We ran DFT-PBE on V3Cu3C in Fd-3m and found that its largest single-site spin moment (m_max) is 0.000 Bohr magnetons. When BiFeO6Sr2 in Fm-3m, No. 225 is calculated with DFT-PBEsol (remark: not the ground state), the largest single-site spin moment (m_max) is 2.453 Bohr magnetons. We ran PBE+U on Fe3Co3B4O12 in R3 and found that its largest single-site spin moment (m_max) is 3.730 Bohr magnetons. When CrCuO2 in C2/m, No. 12 is calculated with DFT-PBE, the largest single-site spin moment (m_max) is 2.742 Bohr magnetons. Experimentally, CrCuO2 (R-3m) has an ordered moment of 2.8 μB (for Cr, give or take 0.2, the largest moment of an elliptical helix, at 5 K, by neutron diffraction, on a single crystal). When Ni7O8Zn in Amm2, No. 38 is calculated with PBE+U, the largest single-site spin moment (m_max) is 1.790 Bohr magnetons. We ran DFT-r2SCAN on SrYV2O6 in Pmn21 and found that its largest single-site spin moment (m_max) is 1.410 Bohr magnetons. When CsO8V4 in Cm, No. 8 is calculated with PBE+U, the largest single-site spin moment (m_max) is 1.860 Bohr magnetons. When CoF7Li4 in F-43m, No. 216 (+0.75% (001) biaxial strain) is calculated with DFT-PBE (remark: doubtful), the largest single-site spin moment (m_max) is 3.126 Bohr magnetons. When F3MnTl in Pm-3m, No. 221 (cell parameters taken from KMnF3) is calculated with PBEsol0, the largest single-site spin moment (m_max) is 4.650 Bohr magnetons. In experiments on unstrained F3MnTl (Pm-3m), the ordered moment is 4.9 μB (for Mn, neutron powder diffraction). When AlBiFe2O6 in R3, No. 146 (uniaxial [0001] strain of +1.5%) is calculated with DFT-PBE, the largest single-site spin moment (m_max) is 3.662 Bohr magnetons and the reciprocal of the direction-averaged inverse hole effective mass is 1.718 m_e. When AsCe2N in P3m1, No. 156 is calculated with DFT-PBE, the largest single-site spin moment (m_max) is 0.764 Bohr magnetons. We ran DFT-HSE06 on Cu2GaO8Sc3 in R-3m, No. 166 (+1.5% (11-20) biaxial strain) and found that its largest single-site spin moment (m_max) is 0.809 Bohr magnetons.